rock-salt ClLi, +3% biaxial strain in the (111) plane
functional: DFT-LDA
cell volume per atom: 16.0 Å³/atom
experiment: unstrained ClLi (Fm-3m): volume 17.00 Å³/atom (diffraction)

wurtzite AlP
functional: GGA-PBE
cell volume per atom: 20.9 Å³/atom

hessite (Ag2Te), +4.5% biaxial strain in the (001) plane
functional: PET-OMat-S (machine-learned potential)
cell volume per atom: 24.5 Å³/atom
experiment: unstrained Ag2Te (P21/c): volume 22.61 Å³/atom (diffraction)

orthorhombic Al8Cu3Ir (C222)
functional: r2SCAN meta-GGA
cell volume per atom: 14.8 Å³/atom

orthorhombic Mg2S3Sn (Immm)
functional: r2SCAN meta-GGA
cell volume per atom: 20.3 Å³/atom

liberite (BeLi2O4Si), +1.5% uniaxial strain along [010]
functional: optB88-vdW
remark: doubtful: the cell isn't fully relaxed
cell volume per atom: 9.1 Å³/atom
experiment: unstrained BeLi2O4Si (Pc): volume 8.88 Å³/atom (diffraction)

tetragonal Ag2In4Sn (I4mm), +2.4% biaxial strain in the (100) plane
functional: GGA-PBEsol
cell volume per atom: 23.3 Å³/atom

RuCu9Al2 (P-3m1), at 2.5 GPa
functional: GGA-PBEsol
cell volume per atom: 11.8 Å³/atom

4H-SZn (P6_3mc)
functional: GGA-PBEsol
cell volume per atom: 19.2 Å³/atom
experiment: volume 19.81 Å³/atom (4-layer polytype, diffraction)

CsCl-type RuSi
functional: GGA-PBEsol
cell volume per atom: 12.4 Å³/atom

WP (P63mc)
functional: r2SCAN meta-GGA
cell volume per atom: 16.4 Å³/atom
experiment: WP (Pnma): volume 14.39 Å³/atom (diffraction)

V2AlC MAX phase (P63/mmc)
functional: r2SCAN meta-GGA
cell volume per atom: 11.8 Å³/atom

Pb5SiC2 (P3m1), +1.5% biaxial strain in the (0001) plane
functional: SevenNet-0 (machine-learned potential)
cell volume per atom: 24.7 Å³/atom

rhombohedral Li2NbO6Ta (R-3), +2% biaxial strain in the (0001) plane
functional: PET-MAD-S 1.6 (machine-learned potential)
cell volume per atom: 10.8 Å³/atom

YSc2BN4 (I4/mmm)
functional: PET-OMAD-S (machine-learned potential)
cell volume per atom: 11.3 Å³/atom

zinc-blende CdS (F-43m)
functional: r2SCAN+rVV10
cell volume per atom: 25.1 Å³/atom
experiment: volume 24.81 Å³/atom (diffraction)